DFT results

Pd3Ni3GeSi2 [P-6], -1% biaxial strain in the (0001) plane by PBEsol → N(E) within ~0.2 eV of EF 0.256 states/eV per atom, strain energy 1.292 meV atom⁻¹, direction-averaged in-plane stress σip (positive for tension) -1.299 GPa
LuNbSi2 [Pmc21] by PBE → N(E) within ~0.2 eV of EF 0.265 states/eV per atom
CuPt-ordered InAs0.5Sb0.5, +0.8% (11-20) biaxial strain by LDA (remark: doubtful) → N(E) within ~0.2 eV of EF 0.030 states/eV per atom
platinum digermanide [Pnnm, #58], +1% (001) biaxial strain by r2SCAN → N(E) within ~0.2 eV of EF 0.355 states/eV per atom, strain energy 2.517 meV atom⁻¹, direction-averaged in-plane stress σip (positive for tension) 2.268 GPa
SnMoS4, sheet by r2SCAN → N(E) within ~0.2 eV of EF 0.357 states/eV per atom
epsilon-Ti2N [P42/mnm] by LDA → N(E) within ~0.2 eV of EF 0.480 states/eV per atom
ordered NiSi0.25Ge0.75 [Pm, #6] by WC → N(E) within ~0.2 eV of EF 0.298 states/eV per atom
ordered NiGe0.25Si0.75 [Pm, #6] by PBEsol → N(E) within ~0.2 eV of EF 0.301 states/eV per atom
CsCl-type ruthenium monosilicide by PBEsol → N(E) within ~0.2 eV of EF 0.116 states/eV per atom, Drude plasma energy ħω_p averaged over directions 5.714 eV, orientation-averaged ρλ product 17.31 10⁻¹⁶ Ω m²
gallium antimonide [P4/mmm, #123] by r2SCAN → N(E) within ~0.2 eV of EF 0.444 states/eV per atom, avg. Fermi velocity vF 10.74 10⁵ m/s
cobalt aluminide [P213, #198], ε_[001] = +1%, uniaxial by LDA → N(E) within ~0.2 eV of EF 0.752 states/eV per atom, strain energy 0.971 meV atom⁻¹, σ_uniaxial (tensile > 0) 2.644 GPa
CdCu3O4 [P3m1, #156] by AM05 → N(E) within ~0.2 eV of EF 1.000 states/eV per atom
CoNi2Cu3Sn2 [Pm, #6], ε_[100] = +1.5%, uniaxial by LDA → N(E) within ~0.2 eV of EF 0.592 states/eV per atom, strain energy 0.985 meV atom⁻¹, σ_uniaxial (tensile > 0) 1.685 GPa
Ru2FeSn [Fm-3m] by LAK → N(E) within ~0.2 eV of EF 0.435 states/eV per atom, avg. Fermi velocity vF 5.032 10⁵ m/s, spin polarisation near the Fermi level -4.40 %, max. atomic spin moment ms 3.370 Bohr magnetons; vs experiment: ordered moment = 3.16 μB (for Fe, at 15 K, by neutron diffraction, on a powder)
Hf2Au3In3 [Amm2, #38] by PBEsol → N(E) within ~0.2 eV of EF 0.498 states/eV per atom
AgAuGa2O4 [P-6m2, #187] by revPBE (remark: doubtful) → N(E) within ~0.2 eV of EF 0.039 states/eV per atom